* ZrAg5 (F-43m): PET-OMat-S (machine-learned potential) mean atomic volume 18.8 Å³ per atom
* Ni2Al5 (R-3m): LDA mean atomic volume 13.6 Å³ per atom
* calcite-type iron borate: PBE+U mean atomic volume 9.3 Å³ per atom; vs expt.: volume 8.95 Å³/atom (diffraction)
* GaAlAs2 (P3m1): r²SCAN mean atomic volume 22.9 Å³ per atom
* beta-silicon nitride, pressurized to 20 GPa: RPBE mean atomic volume 9.9 Å³ per atom; vs expt.: Si3N4 (P63/m) at ambient pressure: volume 10.39 Å³/atom (200 K, diffraction)
* NaLaZr2O6 (Amm2): PBEsol mean atomic volume 13.8 Å³ per atom
* C15 CaAl2: PBEsol mean atomic volume 20.9 Å³ per atom; vs expt.: volume 21.49 Å³/atom (diffraction)
* SnPbO3 (Amm2): AM05 mean atomic volume 14.3 Å³ per atom; vs expt.: SnPbO3 (Fd-3m): volume 15.39 Å³/atom (diffraction)
* Zn4S3Te (Cm), pressurized to 4 GPa: Stillinger-Weber (force field) mean atomic volume 21.2 Å³ per atom
* AsGa3N4 (P3m1): PET-OMat-S+D3(BJ) (machine-learned potential) mean atomic volume 12.5 Å³ per atom
* TiTa (R-3m): PET-OMAD-S (machine-learned potential) mean atomic volume 17.4 Å³ per atom
* ScZnInO4 (R3m): r²SCAN mean atomic volume 12.7 Å³ per atom